PBEsol gives trigonal FeCoPt (space group P3m1) (remark: doubtful) a total magnetic moment per atom of 1.5 μB per atom.

PBEsol gives Ti4NiP (space group P4/mcc) (+1.5% biaxial strain in the (100) plane) a c-axis lattice parameter of 4.959 angstrom, a ρ_calc of 5.363 g/cm³, a mean nearest-neighbour distance of 2.520 angstrom, a smallest first-neighbour distance of nickel of 2.479 angstrom and a maximum first-shell bond length around nickel of 2.574 angstrom.

PBE predicts that monoclinic KFeSSe (space group Cc) (+1.2% isotropic strain within the (001) plane) (remark: not the ground state) has a total magnetic moment per atom of 0.7 μB per atom.

PBE predicts that TiW2 (space group Cmmm) (+0.75% biaxial strain in the (001) plane) has a length of lattice vector a of 3.197 angstrom, a lattice parameter b of 13.57 angstrom, a c-axis lattice parameter of 4.484 angstrom, a ρ_calc of 14.19 g/cm³, a mean nearest-neighbour distance of 2.723 angstrom and a smallest first-neighbour distance of titanium of 2.723 angstrom.

LDA predicts that Cs2CdSe2O6 (space group R-3m) (on the lattice of Rb2CdSe2O6) has a calculated min. direct gap of 4.189 eV.

PBE predicts that arsenopyrite FeAsS (+2% (100) biaxial strain, out-of-plane dimension fixed) (remark: doubtful) has an electron band mass of 2.99 m₀.

HSE06@PBE gives cubic ZnSO4 (space group F-43m) a calculated bandgap of 6.2 eV.

SCAN gives orthorhombic Hf3TiO8 (space group Pmm2) (remark: doubtful) an electron band mass of 3.49 m₀.

GW (G₀W₀@LDA) gives zinc-blende SiGe (-0.5% isotropic strain within the (001) plane) a calculated bandgap of 0.9 eV. As measured, Si0.5Ge0.5 (alloy, amorphous) has an optical gap of 1.43 eV (film, hydrogenated a-Si,Ge:H, about 50 at.% Ge, magnetron sputtered, Tauc plot).

PBE gives monoclinic Mg2Cd2Se3Te (space group Cm) (+2.4% isotropic strain within the (001) plane) a length of lattice vector a of 14.94 angstrom, a lattice parameter b of 4.513 angstrom, a c-axis lattice parameter of 7.411 angstrom, a ρ_calc of 4.340 g/cm³, a mean nearest-neighbour distance of 2.664 angstrom and a smallest first-neighbour distance of magnesium of 2.618 angstrom.

PBE gives monoclinic WGeSi (space group Pm) (+1% isotropic strain within the (001) plane) a length of lattice vector a of 4.704 angstrom, a lattice parameter b of 4.698 angstrom, a c-axis lattice parameter of 8.035 angstrom, a ρ_calc of 10.64 g/cm³, a mean nearest-neighbour distance of 2.639 angstrom and a smallest first-neighbour distance of germanium of 2.642 angstrom.

LDA predicts that tetragonal Ca4P2O (space group I4/mmm) (remark: without LO-TO splitting) has a top zone-centre optical mode of 486 cm⁻¹.

rVV10 gives OsIrSe4 (space group P2/m) (at 2 GPa) a length of lattice vector a of 5.210 angstrom, a lattice parameter b of 3.669 angstrom, a c-axis lattice parameter of 6.454 angstrom, a ρ_calc of 9.398 g/cm³, a mean nearest-neighbour distance of 2.523 angstrom and a smallest first-neighbour distance of osmium of 2.517 angstrom.

PBEsol gives CaMgOS (space group R3m) (at 2.5 GPa) a length of lattice vector a of 3.485 angstrom, a c-axis lattice parameter of 17.18 angstrom, a ρ_calc of 3.100 g/cm³, a mean nearest-neighbour distance of 2.388 angstrom, a smallest first-neighbour distance of magnesium of 2.355 angstrom and a maximum first-shell bond length around magnesium of 2.471 angstrom.

PET-OMat-S (machine-learned potential) gives MgCuBi (space group P4/nmm) a lowest zone-centre optic mode frequency (negative when imaginary) of 10.24 cm⁻¹.

PBE gives tetragonal PbTiO3 (space group P4mm) (+1.2% isotropic strain within the (100) plane) a c-axis lattice parameter of 4.817 angstrom, a ρ_calc of 7.054 g/cm³, a mean nearest-neighbour distance of 1.993 angstrom, a smallest first-neighbour distance of titanium of 1.743 angstrom, a maximum first-shell bond length around titanium of 1.743 angstrom and a strain component in the direction normal to (100) of -0.854 %. Experimentally, unstrained PbTiO3 (P4mm) has a density of 7.78 g/cm³ (ceramic). Experimentally, unstrained PbTiO3 (tetragonal perovskite, P4mm) has a = 3.902, c = 4.143 Å.

HSE06@PBE predicts that tetragonal Y2TaNbO8 (space group P-4m2) has a calculated bandgap of 3.9 eV.

r2SCAN+D3(BJ) predicts that alpha-quartz SiO2 (space group P3_221) (-2% isotropic strain within the (0001) plane) has a calculated min. direct gap of 6.842 eV. In experiments on unstrained SiO2 (P42/mnm), the optical gap is 8.75 eV (single crystal, 290 K, optical absorption threshold).

PBEsol gives tetragonal Cd3Zn2O5 (space group I4/mmm) a formation energy from the elements of -1.1 eV/atom.

r2SCAN+rVV10 predicts that trigonal PbSiP2 (space group P3m1) has an electron band mass of 0.32 m₀.

r2SCAN gives cubic RuCoAg2 (space group Fm-3m) (remark: doubtful: it includes the strain energy of another functional's geometry) a formation energy from the elements of 0.7 eV/atom.

optB86b-vdW+U gives trigonal MgZnO2 (space group P-3m1) a calculated min. direct gap of 3.224 eV. When MgZnO2 (alloy, P63mc) is measured, the band gap is 4.5 eV (film).

mBJ predicts that tetragonal SnZnO2 (space group P4mm) (at 1 GPa) has an electron band mass of 0.54 m₀.

LDA predicts that orthorhombic AgGaSeS (space group I2_12_12_1) (-3% isotropic strain within the (001) plane) has an average volume per atom of 22 Å³/atom.

PBEsol predicts that hexagonal MoN (space group P6_3/mmc) ([11-20]–[1-100] shear strain: +3%) has a N(E) within ~0.2 eV of E_F of 0.386 states/eV per atom, a strain-induced change in total energy of 6.088 meV per atom and a τ of 6.350 GPa.

r2SCAN+rVV10 gives alpha-Fe a total magnetic moment per atom of 2.6 μB per atom. In experiments on Fe (Im-3m), the saturation moment per atom is 2.22 μB (from saturation magnetisation).

HSE06 gives ScAlN2 (space group P3m1) (+3% biaxial strain in the (0001) plane) a calculated bandgap of 3.9 eV.

vdW-DF-cx gives MgCu3O4 (space group P-43m) (at 4 GPa) a N(E) within ~0.2 eV of E_F of 1.039 states/eV per atom, a spin polarisation of the electronic states near the Fermi level of -4.99 % and a max. atomic spin moment m_s of 0.222 μB.

HSE03 predicts that a nanosheet of B2PN (in-plane strain: +3%, biaxial) has a calculated bandgap of 2.6 eV.

rev-vdW-DF2 gives orthorhombic NbTa3Si4 (space group Pmm2) (remark: doubtful: it includes the strain energy of another functional's geometry) a formation energy from the elements of -0.3 eV/atom.

SCAN predicts that hexagonal TaNb5C6 (space group P-6) (lattice parameters set to TaNb5N6 values) has a calculated bandgap of 0.0 eV.

SevenNet-0+D3(BJ) (machine-learned potential) gives tetragonal Hg2ClI (space group I4mm) (+1% uniaxial strain parallel to [110]) (remark: without LO-TO splitting) a top zone-centre optical mode of 232 cm⁻¹.